Compound; Symmetry; System; Functional; Remark; Result; measured
Hf2MnIr2NiAl2; P-4m2; -; BLYP; -; DOS within ~0.2 eV of EF 0.500 states/eV per atom; -
Ir3Ti3Ge2Si; No. 189; -; r²SCAN-L; doubtful: the average over energy may be far from the value at the Fermi level itself, and can even change the other way; DOS within ~0.2 eV of EF 0.727 states/eV per atom; -
CoMnGe; No. 194; -0.75% axial strain in the [11-20] direction; DFT (PBEsol); -; "DOS within ~0.2 eV of EF 0.799 states/eV per atom; spin polarization near the Fermi level -11.99 %; largest atomic spin magnetic moment 2.475 μB; strain energy Es 0.537 meV/atom; uniaxial stress (+ tensile, − compressive) -1.921 GPa"; CoMnGe (hexagonal Ni2In-type, P63/mmc): ordered moment = 2.4 μB (for Mn, NMR)
Co5Fe4; No. 139; -; GAM; -; "DOS within ~0.2 eV of EF 0.826 states/eV per atom; spin polarization near the Fermi level -64.19 %; largest atomic spin magnetic moment 2.906 μB"; -
MnCrVGe; No. 216; ε = -3.6% along [110], all other strain components zero; DFT (PBEsol); doubtful; "DOS within ~0.2 eV of EF 0.850 states/eV per atom; average Fermi velocity 2.044 10⁵ m/s; spin polarization near the Fermi level -55.56 %; largest atomic spin magnetic moment 1.256 μB; MCA energy (positive for easy-axis anisotropy) -0.003 meV/atom; volumetric magnetocrystalline anisotropy Kmc (positive for easy axis, negative for easy plane) -0.048 MJ/m³"; -
Pt3HgIn2; P4/mmm; +1.5% biaxial strain in the (001) plane; BEEF-vdW; doubtful: it relaxed to a cell whose proportions differ from the given one's by over 8%; "DOS within ~0.2 eV of EF 0.433 states/eV per atom; strain energy Es 0.763 meV/atom; mean in-plane stress σ∥ (positive = tensile) -0.372 GPa"; -
NiAgCu6; Pmm2; +2% biaxial strain in the (010) plane; SG4; -; DOS within ~0.2 eV of EF 0.401 states/eV per atom; -
ordered In0.75Al0.25Sb; No. 10; under +3.6% shear between [100] and [010]; OFR2; -; DOS within ~0.2 eV of EF 0.601 states/eV per atom; -
NiCoYAs2; No. 129; -; SOGGA; -; DOS within ~0.2 eV of EF 0.488 states/eV per atom; -
vanadium(III) oxide chloride; -; 2D sheet, +4.8% in-plane biaxial strain; DFT (PBEsol); -; "DOS within ~0.2 eV of EF 0.774 states/eV per atom; spin polarization near the Fermi level 99.56 %; largest atomic spin magnetic moment 1.815 μB; strain energy Es 46.06 meV/atom; average in-plane stress σ2D (+ tensile, − compressive) 7.007 N/m"; -
WRu; Pmma; -; hybrid DFT (HSE06); -; "DOS within ~0.2 eV of EF 0.776 states/eV per atom; average Fermi velocity 4.487 10⁵ m/s"; -
B2 scandium antimonide; -; -; mBEEF; -; "DOS within ~0.2 eV of EF 1.111 states/eV per atom; average Fermi velocity 3.361 10⁵ m/s"; -